{"formula": "MnCoNi", "sg": "P3m1, no. 156", "xc": "DFT-PBEsol", "lattice parameter a [Å]": 2.430, "unit-cell edge length c [Å]": 5.979, "mass density [g/cc]": 9.368, "mean NN distance [Å]": 2.390, "minimum nearest-neighbour distance [Å]": 2.370}
{"formula": "Fe₆PtNi", "sg": "P4/mmm, no. 123", "case": "neutral Ni vacancy defect (Vac_Ni), periodic cell with 32 atoms", "xc": "DFT-PBEsol", "average DOS within approximately ±0.4 eV of the Fermi level [states/eV per atom]": 1.029, "spin polarization ratio near the Fermi energy [%]": -45.93, "total spin magnetic moment of the cell [μB]": 67.59, "maximum local spin moment [μB]": 2.742}
{"formula": "Ga2SeS", "sg": "C2/m", "xc": "rev-vdW-DF2", "orientationally averaged effective hole mass (harmonic average) [m0]": 0.274}
{"formula": "t-HfO₂", "xc": "DFT-PBE", "average volume per atom [Å³ per atom]": 11.3, "measured": "HfO2 (P21/c): volume = 11.53 Å³/atom (diffraction)"}
{"formula": "ordered InTe₀.₅Se₀.₅", "sg": "Cm, no. 8", "xc": "r2SCAN+D3(BJ)", "mean layer spacing [Å]": 8.745}
{"formula": "IrAl", "sg": "P3m1, no. 156", "case": "Si-on-Al substitution (Si_Al) (site 2 of 4), -3% biaxial strain in the (0001) plane, 1/16 doping", "xc": "TPSS", "remark": "doubtful: it includes the strain energy of another functional's geometry", "substitutional energy [eV]": 0.49}
{"formula": "wurtzite CdTe", "sg": "P63mc", "case": "(11-20) surface, 9.3 Å film", "xc": "DFT-PBE", "mean NN distance [Å]": 2.811, "film thickness t from the outermost nuclear positions [Å]": 7.441, "minimum nearest-neighbour distance [Å]": 2.791}
{"formula": "Zr₆CN₅", "sg": "P-3m1, no. 164", "case": "neutral N vacancy defect (Vac_N) (site 2 of 3), periodic cell with 36 atoms", "xc": "DFT (r2SCAN)", "average outward breathing displacement of the defect's nearest neighbours [Å]": 0.073, "maximum displacement of a host atom from its unrelaxed position [Å]": 0.078}